First-principles data

In6P3BiSb2 (Cm) by PBEsol => unit-cell parameter a 7.616 angstrom, length of lattice vector b 13.19 angstrom, c 7.672 angstrom, ρ 5.635 g/cm3, average distance from each atom to its closest neighbor 2.625 angstrom, mean interatomic distance between bismuth and its 4 nearest neighbouring atoms 2.833 angstrom
rhombohedral LAO (R-3c) by PBE0 => calculated bandgap 6.29 eV [experiment: band gap 5.6 eV (single crystal, optical measurement)]
KSnAs (P63mc), (10-10) surface, 14.2 Å film by r2SCAN => average distance from each atom to its closest neighbor 2.891 angstrom, slab thickness between the outermost nuclei 14.38 angstrom, shortest interatomic contact 2.634 angstrom
(1 0 0) AlCu₅ surface (C2/m), 6.3 Å thick layer by PBE => workfunction 4.77 eV
rocksalt rubidium fluoride, neutral Rb monovacancy (V_Rb), in the rubidium-rich limit, using a cell of 32 atoms by PBEsol => E_f 5.68 eV
MgHfB₄ (Immm) by PET-MAD-S 1.6 (machine-learned potential) => cell volume per atom 9.7 Å3/atom
w-boron arsenide, neutral B-on-As antisite defect (B_As), in the arsenic-rich limit, using a cell of 36 atoms by MACE-MPA-0+D3(BJ) (machine-learned potential) => E_f 1.93 eV
SnPbO₂ (P4mm), atomically thin sheet, 2 monolayers by rev-vdW-DF2 => average electron effective mass 0.53 m₀
MoO₃ (molybdenum(VI) oxide) (P4/nmm) by PBE => E_form -1.96 eV/atom [experiment: MoO3 (Pnma): formation enthalpy -180 kcal/mol]
Mo₂WNbSe₈ (Pmm2), As incorporated on the Se sublattice (As_Se) (site 1 of 4), 1 out of 16 by PET-MAD-S 1.6 (machine-learned potential) (remark: doubtful: it includes the strain energy of another functional's geometry) => ΔE_sub 1.48 eV
YIn3As2Br6 (Fmmm) by MACE-MPA-0 (machine-learned potential) => cell volume per atom 31.4 Å3/atom
ordered CdS₀.₅Se₀.₅ (P3m1), neutral Se monovacancy (V_Se) (site 3 of 3), calculated in a cell of 36 atoms by PBEsol => avg. 1NN radial relaxation around the defect (+ outward, − inward) -0.524 angstrom, max. displacement of host atoms 0.578 angstrom
ordered Sn₀.₅Ge₀.₂₅Si₀.₂₅O₂ (Cmm2), neutral O self-interstitial (Oᵢ), 24-atom cell, μ_i = μ_i(pure element) by PBE (remark: doubtful: it includes the strain energy of another functional's geometry) => E_f 2.93 eV
TiSe (Pnma), (001) surface, 9.4 Å film by PBE => E_surf 1.04 J m⁻²
ordered PbZr₀.₅Ti₀.₅O₃ (P4mm), N incorporated on the O sublattice (N_O) (next to 1 Zr), 1 out of 24 by WC (remark: doubtful: it includes the strain energy of another functional's geometry) => ΔE_sub 4.87 eV
SnSi2Ge3 (P3m1), P substituting for Ge (next to 3 Si and 1 Sn), 16.7% P by WC (remark: doubtful: the average over energy may be far from the value at the Fermi level itself, and can even change the other way) => mean density of states in a window of roughly ±0.4 eV centred on E_F 0.174 states/eV per atom
ordered BiSbSe₀.₅Te₂.₅ (P2/m), atomically thin sheet, 1 monolayer by HSE06 => calculated direct band gap 1.378 eV
NiTiSi₂ (P4/mmm) by MACE-MPA-0 (machine-learned potential) => elastic stiffness constant C44 69.78 GPa
LaCuOSe (lanthanum copper oxyselenide) (P4/nmm), (1 0 0) facet, 6.1 Å thick layer by PBE => CBM depth below vacuum 2.31 eV
(1 1 1) L12 Ni₃Pt surface, 8.4 Å thick layer by PBE => magnetic moment per atom 0.66 Bohr magnetons per atom
Ta₂O₅ (tantala) (Pmmn), (0 1 0) facet, 19.5 Å thick layer by PBEsol => IP 5.64 eV
LiTaO₃ (lithium tantalate) (C2/m) by revPBE => cell volume per atom 12.9 Å3/atom [experiment: LiTaO3 (R3c): volume 10.57 Å³/atom (293 K, diffraction)]
(11-20) ordered Si₀.₅Ge₀.₅ surface (P3m1), 7.9 Å layer with hydrogen surface passivation by LDA => CBM depth below vacuum 3.47 eV
Ag2ClBr (R-3m), (11-20) surface, 8.1 Å film by PBE => CBM depth below vacuum 4.63 eV
CuAl (R-3m), Zn incorporated on the Al sublattice (Zn_Al), 1 out of 16 by r2SCAN => mean density of states in a window of roughly ±0.4 eV centred on E_F 0.292 states/eV per atom
Chevrel-phase Mo₆BaS₈ by AM05 => mean density of states in a window of roughly ±0.4 eV centred on E_F 0.493 states/eV per atom
BiSbSeTe₂ (R3m), atomically thin sheet, 3 monolayers by rev-vdW-DF2 (remark: doubtful) => IP 4.96 eV
(1 1 1) B32 ZnLi surface, 10.5 Å thick layer by r2SCAN => workfunction 2.77 eV
CsCl-type RhMg by PBEsol => unit-cell parameter a 3.083 angstrom, ρ 7.208 g/cm3, average distance from each atom to its closest neighbor 2.670 angstrom, shortest interatomic contact 2.670 angstrom [experiment: a = 3.099 Å (X-ray powder diffraction)]
wurtzite magnesium oxide (P6₃mc), In incorporated on the Mg sublattice (In_Mg), 1 out of 18 by PBE (remark: doubtful: it includes the strain energy of another functional's geometry) => ΔE_sub 3.92 eV
AlNbTiC (P-6m2) by PBE (remark: doubtful: it includes the strain energy of another functional's geometry) => E_form -0.66 eV/atom
ordered CdSe₀.₅S₀.₂₅Te₀.₂₅ (Pmm2) by LDA => energy of mixing ΔE_mix (reference states: Cd₄S₃Te and Cd₄Se₃Te, both in space group Pmm2) -0.228 meV/atom